Computed values

Within PBEsol+DMFT at 600 K with a fixed double counting, paramagnetic, V3LiO6 (Pnnm, No. 58) (double counting: fixed, kelvin: 600) is found to have a paramagnet's gap by DMFT of 0.0 eV, a mass enhancement by DMFT of 2.4, an electronic heat capacity coefficient γ by DMFT, per formula unit of 77.6 mJ/(mol K²), a paramagnet's largest lasting local moment along one axis by DMFT of 0.9 μB and a largest instantaneous local moment along one axis by DMFT of 1.73 μB.
Within PBEsol+DMFT at 600 K with J = 0.44 eV and a fixed double counting, paramagnetic, antiperovskite ZnCo3N (j: 0.44, double counting: fixed, kelvin: 600) is found to have a paramagnet's gap by DMFT of 0.0 eV, a mass enhancement by DMFT of 1.7, an electronic heat capacity coefficient γ by DMFT, per formula unit of 29.9 mJ/(mol K²), a paramagnet's largest lasting local moment along one axis by DMFT of 0.4 μB and a largest instantaneous local moment along one axis by DMFT of 1.39 μB.
ZnSrSb2 (P4/nmm, No. 129) was studied in r²SCAN+rVV10, where its density equals 6.00 g/cm³, its cohesive energy equals 2.99 eV/atom and its states at Fermi level equals 0.126 per eV per atom.
Within DFT (r2SCAN), U4Lu2O13 (C2/m, No. 12) is found to have a density of 11.04 g/cm³ and a cohesive energy of 7.10 eV/atom.
BaAl2Se4 (P4/nbm) was studied in r²SCAN+rVV10, where its volume equals 28.5 Å³/atom.
Within r²SCAN+rVV10, cesium peroxide (Immm, No. 71) is found to have a volume of 25.4 Å³/atom. When it is measured, the volume is 26.11 Å³/atom (diffraction).
Within DFT (r2SCAN), MnTiSb (F-43m, No. 216) is found to have a density of 6.28 g/cm³, a cohesive energy of 3.76 eV/atom and a states at Fermi level of 0.268 per eV per atom.
Within hybrid DFT (HSE06), scandium oxyfluoride (Pbcm, No. 57) is found to have a magnetic moment of 0.00 μB/atom.
Within DFT (r2SCAN), LaMg2Ag (Fm-3m) is found to have a density of 5.16 g/cm³, a cohesive energy of 2.65 eV/atom and a states at Fermi level of 0.37 per eV per atom.
Within DFT (r2SCAN), PdNi6Co (P4/mmm, No. 123) is found to have a volume of 11.2 Å³/atom.
Within r²SCAN+U, Fe3(PO4)2 (P21/c) is found to have a formation energy of -2.12 eV/atom.
Fe2VAl (Fm-3m) was studied in DFT (r2SCAN), where its formation energy equals -0.26 eV/atom.